Simulation summary

DFT-PBEsol gives a (10-10)-oriented surface of C14 Laves phase Fe2Nb (P6_3/mmc) (4.1 Å film) a magnetic moment per atom of 1.13 Bohr magnetons per atom.

DFT-HSE06 gives a (001) film of KCl (about 12 Å thick, with Au for the outermost K) an ionisation energy of 7.55 eV.

DFT (LDA) gives Al4GaInP6 (C222) a calculated largest gap near EF of 1.464 eV and a calculated highest occupied to lowest unoccupied eigenvalue gap of 1.464 eV.

DFT (LDA) predicts that Ni2AlBi (Pmn21) has a formation energy per atom of -0.23 eV per atom.

DFT-PBEsol predicts that a (101)-oriented surface of thallium indium diselenide (I4/mcm) (5.1 Å film) has an ionisation energy of 5.27 eV.

DFT-PBEsol predicts that a (001)-oriented surface of anhydrite-type NaO4Cl (14.2 Å film) has an ionisation energy of 7.62 eV.

rSCAN gives a (010)-oriented surface of ordered Sb2Se1.5Te1.5 (C2/m) (4.2 Å film) an ionisation energy of 5.31 eV.

DFT-PBEsol gives Te (Pm-3m) a cell length a of 3.150 angstrom, a calculated density of 6.779 g/cm3, a ⟨dNN⟩ of 3.150 angstrom and a minimum distance between any two atoms of 3.150 angstrom. Experimentally, Te (hcp) has a density of 6240 kg/m³.

DFT-r2SCAN predicts that a (11-20)-oriented surface of In3ScC3 (P-6m2) (9.5 Å film) has a density of electronic states g(E) within roughly 0.2 eV on either side of the Fermi level of 0.372 states/eV per atom.

DFT-r2SCAN gives a Sb-on-Ni substitution (Sb_Ni) in nickel(II) oxide (R-3m) (1 in 14) (remark: doubtful) a ΔE_sub of 3.86 eV.

DFT-PBEsol predicts that the neutral O vacancy (V_O) (4-fold site) in ferroelectric orthorhombic zirconium dioxide (24-atom cell) has an average displacement of first-nearest-neighbor atoms away from the defect site of 0.002 angstrom and a maximum host-atom displacement Δr_max of 0.082 angstrom.

DFT-PBEsol gives ordered HfTe0.5Se1.5 (P-3m1) a calculated bandgap of 0.00 eV.

DFT-HSE06 predicts that cesium zirconium iodide (Fm-3m) has a calculated largest gap near EF of 2.635 eV and a calculated highest occupied to lowest unoccupied eigenvalue gap of 2.635 eV.

PBE+rVV10L+U gives GeCrTe3 (R-3) a largest on-site spin moment of 3.601 μB. As measured, it has an ordered moment of 3 μB (layered van der Waals crystal, ferromagnetic, single crystal, for Cr, 10 K, magnetization).

DFT-PBE gives a neutral Te-on-Sn antisite defect (Te_Sn) (6-fold site) in Sn2Ge3Se3Te2 (Cm) (30-atom cell, from the pure elements) (remark: doubtful: it includes the strain energy of another functional's geometry) a formation enthalpy of 1.67 eV.

DFT-r2SCAN predicts that Sn2ZrHfO8 (P222) (remark: doubtful: it includes the strain energy of another functional's geometry) has a ΔH_mix relative to HfZr3O8 (P-42m) and HfSn3O8 (P-42m) of -12.03 meV atom⁻¹.

DFT-r2SCAN gives MnP-type FeP (Pnma) (remark: not the ground state) a magnetic moment per atom of 0.24 Bohr magnetons per atom.

DFT-PBE gives a (110)-oriented surface of rock-salt hafnium carbide (4.9 Å film) an electron work function of 3.59 eV. In the lab, HfC (Fm-3m) shows a work function of 3.47 eV (298 K).

AM05+U predicts that ZnCdMgS3 (P3m1) has a calculated largest gap near EF of 1.728 eV and a calculated highest occupied to lowest unoccupied eigenvalue gap of 1.728 eV.

DFT-HSE06 predicts that a Cu-on-Mg substitution (Cu_Mg) in Mg2Cs2Br3I3 (P-6m2) (1 in 6) has a calculated largest gap near EF of 2.995 eV, a calculated highest occupied to lowest unoccupied eigenvalue gap of 1.523 eV, a total spin magnetic moment of the cell of 1 μB and a largest on-site spin moment of 0.454 μB.

MACE-MPA-0 (machine-learned potential) gives ordered PbS0.75Te0.25 (C2/m) an atomic volume of 29.2 Å³ per atom.

DFT-PBEsol gives a (11-20)-oriented surface of manganese antimonide (P6_3/mmc) (8.0 Å film) a surface formation energy of 1.15 J m-2.

DFT-PBEsol gives a (101)-oriented surface of ThCr2Si2-type Rh2BaAs2 (3.8 Å film) an electron work function of 4.36 eV.

DFT (LDA) gives the neutral N vacancy (V_N) (site 7 of 8) in ordered Si0.5Ge2.5N4 (Pm) (28-atom cell, from the pure elements) (remark: doubtful: it includes the strain energy of another functional's geometry) a formation enthalpy of 3.24 eV.

DFT-r2SCAN gives a (10-10)-oriented surface of NbTa5N6 (P-62m) (9.0 Å film) (remark: doubtful: it includes the strain energy of another functional's geometry) a surface formation energy of 3.42 J m-2.

DFT-PBE predicts that the neutral O vacancy (V_O) (site 2 of 4) in Sn3HfO8 (P2/m) (24-atom cell, from the pure elements) has a formation enthalpy of 3.96 eV.

DFT-PBEsol gives a (001)-oriented surface of orthorhombic sodium fluoroborate (10.4 Å film) a calculated bandgap of 7.87 eV.

rev-vdW-DF2 predicts that a freestanding sheet of Ga2PbGeTe2 (C2/m) (1 layer) has a formation energy per atom of -0.05 eV per atom.

optB88-vdW gives Ga3InAs2Sb2 (P3m1) (under +1.6% of biaxial strain in the (0001) plane) a calculated highest occupied to lowest unoccupied eigenvalue gap of 0.000 eV.

DFT-PBE gives a (010)-oriented surface of Hg3Se2Te (Imm2) (20.4 Å film) a surface formation energy of 0.15 J m-2.

r2SCAN+SOC predicts that a (110)-oriented surface of Ru2TaSc (Fm-3m) (8.9 Å film) (remark: doubtful) has a N(EF) of 0.428 states/eV per atom.

PBE+D3(BJ) gives a (110)-oriented surface of 3C-silicon carbide (9.2 Å film, hydrogen-capped) an E_vac − E_CBM of 3.10 eV.